DFT results

Al4Pt2GaSi (P-6m2) by r2SCAN -> D(E) averaged from about 0.2 eV below to about 0.2 eV above E_F 0.249 states/eV per atom
Ag4S3 (I4_1/amd) by MACE-MPA-0 (machine-learned potential) -> elastic stiffness constant C44 3.82 GPa, polycrystalline Poisson's ratio ν (Hill average) 0.439, aggregate compressional wave velocity V_P 3.361 km s⁻¹, v_t (polycrystal) 1.108 km s⁻¹, Debye characteristic temperature from elastic data 128.2 K
CsRbBr2F2 (I4mm) by r2SCAN+D3(BJ) -> lowest ω_opt(Γ) (< 0 if imaginary) 35.10 cm-1, average ε_∞ 2.751, directionally averaged long-wavelength refractive index 1.659, birefringence (n_e − n_o) 0.401
Hf2ZrTa3Fe6 (Cmmm) by r2SCAN -> atomic volume 15.0 Å^3/atom
MgPb2I6 (C2/m) by v2-sregTM -> electron effective mass 0.43 m0
YNiSi (P4/nmm) by HSE06 -> lowest ω_opt(Γ) (< 0 if imaginary) 65.21 cm-1
CdZn3S2Te2 (R3m) by r2SCAN -> formation enthalpy -0.65 eV atom⁻¹
Ca2ZnO3 (Pnma) by r2SCAN -> electron effective mass 0.39 m0
Zr2VMo2 (R-3m) by PET-MAD-S 1.6 (machine-learned potential) -> formation enthalpy 0.10 eV atom⁻¹
ReB2-type ruthenium diboride, uniaxial [0001] strain of +2% by PBEsol (remark: without LO-TO splitting) -> highest Γ-point phonon frequency 684 cm-1
copper, +1% equibiaxial strain in (110) by PBEsol -> atomic volume 11.4 Å^3/atom; vs measured: unstrained Cu (Fm-3m): volume 11.79 Å³/atom (293 K, diffraction)
SrAg (R-3m) by r2SCAN -> atomic volume 36.7 Å^3/atom; vs measured: SrAg (Pnma): volume 31.59 Å³/atom (diffraction)
Mg2Cd2SeTe3 (Amm2) by PET-OMat-S (machine-learned potential) -> Voigt–Reuss–Hill shear modulus 12.95 GPa, isotropic Young's modulus in the Voigt–Reuss–Hill (VRH) scheme 34.72 GPa, polycrystalline Poisson's ratio ν (Hill average) 0.341, aggregate compressional wave velocity V_P 3.435 km s⁻¹, v_t (polycrystal) 1.687 km s⁻¹, Debye characteristic temperature from elastic data 174.9 K
CsKLi2Se2 (P4mm) by MACE-MPA-0 (machine-learned potential) (remark: without LO-TO splitting) -> highest Γ-point phonon frequency 359 cm-1
iron chromium sulfide (C2/m), at 6 GPa by HSE03 -> theoretical bandgap energy 0.00 eV
Sr6Te2S3Se (C2) by PET-OMAD-S (machine-learned potential) -> Voigt–Reuss–Hill shear modulus 26.94 GPa, isotropic Young's modulus in the Voigt–Reuss–Hill (VRH) scheme 66.37 GPa, highest zone-center phonon frequency of the computed cell 223.0 cm-1, mixing enthalpy with respect to C2/m Sr6S5Se and C2/m Sr6Te5Se 33.46 meV per atom, polycrystalline Poisson's ratio ν (Hill average) 0.232, aggregate compressional wave velocity V_P 4.197 km s⁻¹
LaZnGa2 (R-3m) by r2SCAN (remark: without LO-TO splitting) -> highest Γ-point phonon frequency 202 cm-1
Ga7P2As2Sb3 (R3m) by r2SCAN -> theoretical bandgap energy 0.00 eV
ZrTiZn4 (F-43m), +2.25% biaxial (001) strain at constant perpendicular cell length by PBEsol -> D(E) averaged from about 0.2 eV below to about 0.2 eV above E_F 0.715 states/eV per atom, spin polarization near the Fermi level -23.82 %, maximum local spin moment 1.158 μB, strain energy per atom 12.69 meV per atom, average in-plane normal stress (+ tensile, − compressive) 5.589 GPa
Y3GaN (Pm-3m) by vdW-DF3-opt2 -> D(E) averaged from about 0.4 eV below to about 0.4 eV above E_F 0.377 states/eV per atom
TiWPt6 (P-6m2) by r2SCAN -> theoretical bandgap energy 0.00 eV
SiGe3 (R3m) by MACE-MPA-0 (machine-learned potential) (remark: without LO-TO splitting) -> highest Γ-point phonon frequency 335 cm-1
fluorine (P6_3/m) by rSCAN -> theoretical bandgap energy 4.05 eV
CaZnAl4 (F-43m), on the lattice of CaMgAl4 by r2SCAN -> D(E) averaged from about 0.2 eV below to about 0.2 eV above E_F 0.429 states/eV per atom, directionally averaged bare plasma frequency 6.196 eV, product of resistivity and electron mean free path, averaged over directions 11.64 10⁻¹⁶ Ω m²